Pd$_2$GeSi in P4/mmm, no. 123; r2SCAN; minimum optical phonon frequency ω$_{min}$ at the Γ point (imaginary modes negative) -32.53 cm⁻¹
Ir$_2$CS in P6$_3$/mmc, no. 194; PBEsol; electronic density of states near the Fermi level (within about 0.2 eV) 0.528 states/eV per atom
4H-Ag; r2SCAN; electronic density of states near the Fermi level (within about 0.2 eV) 0.256 states/eV per atom; average band velocity magnitude at E$_F$ 14.42 10⁵ m/s
D022 NbAl$_3$; PBEsol; theoretical density 4.611 g cm⁻³; avg. NN distance r$_{NN}$ 2.703 Å; mean separation ⟨d⟩ between niobium and its 12 closest neighbors 2.815 Å [lab value: NbAl3 (DO22, I4/mmm): density 4.5 g/cm³ (approximate)]
Cu$_3$AgI$_4$ (copper silver iodide) in P$\bar{4}$3m, no. 215; HSE06 (remark: doubtful: it includes the strain energy of another functional's geometry); enthalpy of mixing ΔH$_{mix}$ from the F$\bar{4}$3m end members CuI and AgI 8.721 meV/atom
Ni$_3$Y$_2$S$_2$ (nickel yttrium sulfide) in R$\bar{3}$m, no. 166; MACE-MPA-0 (machine-learned potential); formation enthalpy -0.76 eV/atom
rock-salt MgS in Fm$\bar{3}$m, no. 225, ε_[110] = -1.5%, uniaxial; PBEsol on HSE06 bands+SOC; spherically averaged electron mobility μ$_n$ (300 K) 142.5 cm²/(V s); μ$_e$ along the stress axis at 300 K 136.8 cm²/(V s); average electron mobility perpendicular to the stress at 300 K 145.3 cm²/(V s); p-type carrier mobility at 300 K (orientational average) 24.78 cm²/(V s); 300 K mobility of holes in the loading direction 47.79 cm²/(V s); mean transverse hole mobility μ$_h$ (⊥ loading axis, T = 300 K) 13.28 cm²/(V s)
nickeline (NiAs) in P6$_3$/mmc, no. 194, ε_[0001] = +1.5%, uniaxial; optB88-vdW; electronic density of states near the Fermi level (within about 0.2 eV) 0.582 states/eV per atom; average band velocity magnitude at E$_F$ 5.742 10⁵ m/s; ΔE vs. the undeformed cell 1.290 meV/atom; uniaxial stress (tension positive) 1.770 GPa
rock-salt NaBr in Fm$\bar{3}$m, no. 225; r2SCAN; cell parameter a 5.932 Å; theoretical density 3.274 g cm⁻³; avg. NN distance r$_{NN}$ 2.966 Å; d$_{min}$(Na–first shell) 2.966 Å; distance from Na to its farthest first-shell neighbor 2.966 Å [lab value: a = 5.96 Å (rock-salt (B1), 298 K), density 3.203 g/cm³ (cubic, 298 K)]
vacancy-ordered double perovskite Cs$_2$SnCl$_6$ in Fm$\bar{3}$m, no. 225, under 6 GPa; PET-OMAD-S (machine-learned potential); volume per atom 24.2 Å^3/atom [lab value: Cs2SnCl6 (Fm-3m) at ambient pressure: volume 30.97 Å³/atom (diffraction)]
zinc-blende CdTe in F-43m, +2.4% uniaxial strain along [110]; PBEsol; longitudinal acoustic velocity (polycrystalline average) 3.184 km s⁻¹; polycrystalline transverse sound velocity 1.562 km s⁻¹; Debye temperature Θ$_D$ from the average sound velocity 160.5 K [lab value: unstrained CdTe (F-43m): Debye temperature 160 K (calorimetric, limit T to 0 K); unstrained CdTe (zincblende, F-43m): longitudinal speed of sound 3.4 km/s (300 K), transverse speed of sound 1.7 km/s (300 K)]
Sr$_4$Te$_3$S in Pm$\bar{3}$m, no. 221; PET-OMAD-S (machine-learned potential); volume per atom 33.8 Å^3/atom
c-BP, (111) plane strained biaxially by -4.5%, remaining dimensions unchanged; GFN1-xTB (tight binding); directionally averaged hole effective mass (harmonic mean) 0.256 m₀; ΔE vs. the undeformed cell 73.18 meV/atom; avg. in-plane stress (+ = tension) -24.11 GPa
InSb-I, under 4 GPa; PBEsol (remark: doubtful: the gap is so narrow that the bands may be crossed or inverted); calculated bandgap 0.08 eV [lab value: InSb (F-43m) at ambient pressure: band gap 0.16 eV]
cubic Na$_2$MoO$_4$; PET-OMAD-S (machine-learned potential); minimum optical phonon frequency ω$_{min}$ at the Γ point (imaginary modes negative) 110.6 cm⁻¹; Tr(κ$_L$)/3 at 300 K 2.352 W m-1 K-1; average lattice thermal conductivity of the isotopically pure crystal at 300 K 2.407 W m-1 K-1
PbAlGeH in P3m1, no. 156, at the lattice parameters of BaAlGeH; HSE03; calculated bandgap 0.00 eV